{"compound": "BaS₃", "space_group": "Aea2", "method": "PBEsol+D3(BJ)", "average volume per atom [Å3/atom]": 26, "measured": "BaS3 (P21212): volume = 24.16 Å³/atom (diffraction)"}
{"compound": "YGa₂Ge₂", "space_group": "I4/mmm", "method": "HISS", "average volume per atom [Å3/atom]": 20}
{"compound": "Al₂PN", "space_group": "P4/mmm", "method": "HSE06", "average volume per atom [Å3/atom]": 12}
{"compound": "AlPS4", "space_group": "I222", "method": "vdW-DF-C09", "average volume per atom [Å3/atom]": 23, "measured": "AlPS4 (P222): volume = 23.99 Å³/atom (diffraction)"}
{"compound": "Mg₂Al₂S₂Se₃", "space_group": "P3̄m1", "method": "rVV10", "average volume per atom [Å3/atom]": 23}
{"compound": "Ba₂NiAuAs₂", "space_group": "P6̄m2", "method": "r2SCAN", "average volume per atom [Å3/atom]": 26}
{"compound": "GaAl₄P₂As₃", "space_group": "I4̄m2", "method": "B3LYP", "average volume per atom [Å3/atom]": 23}
{"compound": "SrGaTaSe₅", "space_group": "C2/c", "method": "PBEsol", "average volume per atom [Å3/atom]": 26}
{"compound": "V₂B₃", "space_group": "Cmcm", "system": "biaxially strained by +2% in the (001) plane", "method": "HSE06", "average volume per atom [Å3/atom]": 8, "measured": "unstrained V2B3 (Cmcm): volume = 8.41 Å³/atom (diffraction)"}
{"compound": "cuprite Cu₂O", "system": "biaxially strained by -1.5% in the (111) plane", "method": "rigid-ion Morse (force field)", "average volume per atom [Å3/atom]": 13, "measured": "unstrained Cu2O (Pn-3m): volume = 12.96 Å³/atom (diffraction)"}
{"compound": "Na₄InI₅", "space_group": "Immm", "method": "PBEsol", "average volume per atom [Å3/atom]": 34}
{"compound": "O", "space_group": "Cmcm", "method": "vdW-DF3-opt1", "average volume per atom [Å3/atom]": 11}
{"compound": "Hf2NbRh6Zn3", "space_group": "Immm", "system": "-0.75% uniaxial strain along [010]", "method": "r2SCAN", "average volume per atom [Å3/atom]": 15}
{"compound": "CdSiP2", "space_group": "I-42d", "method": "r2SCAN", "average volume per atom [Å3/atom]": 21}
{"compound": "ordered ZrTe₀.₅Se₀.₅", "space_group": "Imma", "method": "optB88-vdW", "average volume per atom [Å3/atom]": 25}
{"compound": "Hg₄S₂SeTe", "space_group": "Cm", "method": "PBEsol", "average volume per atom [Å3/atom]": 28}
{"compound": "In₃AlPAs₃", "space_group": "Cm", "method": "optPBE-vdW", "average volume per atom [Å3/atom]": 27}
{"compound": "Sr2SBr2", "space_group": "C2/m", "method": "r²SCAN+rVV10", "average volume per atom [Å3/atom]": 32}
{"compound": "YCo₂SiP", "space_group": "I4mm", "method": "SevenNet-l3i5 (machine-learned potential)", "average volume per atom [Å3/atom]": 14}
{"compound": "H₂P₂ZrO₆", "space_group": "P3̄m1", "method": "MACE-MPA-0+D3(BJ) (machine-learned potential)", "average volume per atom [Å3/atom]": 13, "measured": "volume = 12.89 Å³/atom (diffraction)"}
{"compound": "CaCdZnO₃", "space_group": "P2₁/m", "method": "HSE06", "average volume per atom [Å3/atom]": 12}
{"compound": "GaSc₃AlN₅", "space_group": "P1", "method": "r2SCAN", "average volume per atom [Å3/atom]": 13}
{"compound": "Mo₆Sn₂O", "space_group": "Fm3̄m", "method": "PBEsol+U", "average volume per atom [Å3/atom]": 16}
{"compound": "TiRh₇", "space_group": "Fm3̄m", "system": "biaxially strained by +1% in the (001) plane", "method": "r2SCAN", "average volume per atom [Å3/atom]": 14}